formula  space group  system  method  remark  result  lab value
SrPbZrHfO6  Pm, #6  -  PBE  -  average of the 5 shortest interatomic distances from the Hf site 2.069 Å  -
MgRuO3  R-3, #148  -  PBE  -  DOS near EF (about ±0.2 eV) 0.370 states/eV per atom; spin polarization near the Fermi level -94.24 %  -
In4SbN3  P-43m, #215  -  LDA  -  ΔHf 0.20 eV atom⁻¹  -
Fe  Fm-3m, #225  -  PBEsol  doubtful  volume 9.9 Å^3/atom  volume = 11.58 Å³/atom (diffraction)
GeSc2TiO6  R3, #146  (0001) in-plane biaxial strain of +1%  LDA  -  volume 11.4 Å^3/atom  -
ZrMoN2  R-3m  -  LDA (VWN)  -  DOS near EF (about ±0.2 eV) 0.545 states/eV per atom; ⟨vF⟩ 4.806 10⁵ m/s  -
Fe3Al  P63/mmc  at 12 GPa  revTPSS  doubtful: it includes the strain energy of another functional's geometry  ΔH relative to Fm-3m 37.31 meV atom⁻¹  -
RhCo  R-3m, #166  +1% [1-100] uniaxial strain  PBEsol  -  volume 12.3 Å^3/atom  -
ordered In0.75Al0.25P  P-43m, #215  (001) in-plane biaxial strain of -1.2%  WC  -  effective mass of electrons 0.11 m0  -
Li2BiNbO6  R3  -  PBE  doubtful  directionally averaged hole effective mass (harmonic mean) 2.842 m0  -
Zn2Al2O5  P63/mmc, #194  (10-10) in-plane biaxial strain of -3%  PBEsol  -  effective mass of electrons 0.31 m0  -
ordered Zn0.5Hg0.5S  P3m1, #156  -  Stillinger-Weber (force field)  -  frequency of the lowest Γ-point optical mode (negative values denote imaginary frequencies) 74.46 cm^-1  -
BaCuGaP2  I-4m2, #119  -  WC  doubtful  DOS near EF (about ±0.2 eV) 0.113 states/eV per atom  -
La4N2Te3  Pnnm, #58  -  r2SCAN+D3(BJ)-ATM  -  calculated energy gap 0.97 eV  -
In2Ga2AlN5  R-3m, #166  -  MACE-MPA-0 (machine-learned potential)  -  volume 10.7 Å^3/atom  -
monoclinic HfO2  -  -  MACE-MPA-0+D3(BJ) (machine-learned potential)  -  volume 11.6 Å^3/atom  volume = 11.53 Å³/atom (diffraction)
CPH6F  -  sheet  r2SCAN  doubtful  ionization potential 6.70 eV  -
PbSn9  C2  -  r2SCAN  doubtful: it includes the strain energy of another functional's geometry  ΔHf 0.12 eV atom⁻¹  -
Ta3AlC2  P63/mmc, #194  -  SevenNet-l3i5 (machine-learned potential)  -  volume 13.4 Å^3/atom  volume = 13.32 Å³/atom (293 K, diffraction)
CoFe  C2/m, #12  -  PBEsol  -  volume 10.9 Å^3/atom  CoFe (Pm-3m): volume = 11.66 Å³/atom (diffraction)
BiSbSeTe2  R3m, #160  (0001) in-plane biaxial strain of +1.2%  PBE0@PBE  doubtful: the step to a band edge, which was taken from another method's bands, may not hold here  calculated energy gap 0.31 eV  -
Ta2NbGe3Si3  C2  +1.5% uniaxial strain along [100]  PBEsol  -  volume 15.2 Å^3/atom  -
beta-quartz GeO2  -  -  r2SCAN  -  volume 16.8 Å^3/atom  GeO2 (P42/mnm): volume = 9.21 Å³/atom (diffraction)
La2TiGaO6  R-3, #148  -  SevenNet-l3i5 (machine-learned potential)  without LO-TO splitting  highest Γ-point phonon frequency 648 cm^-1  -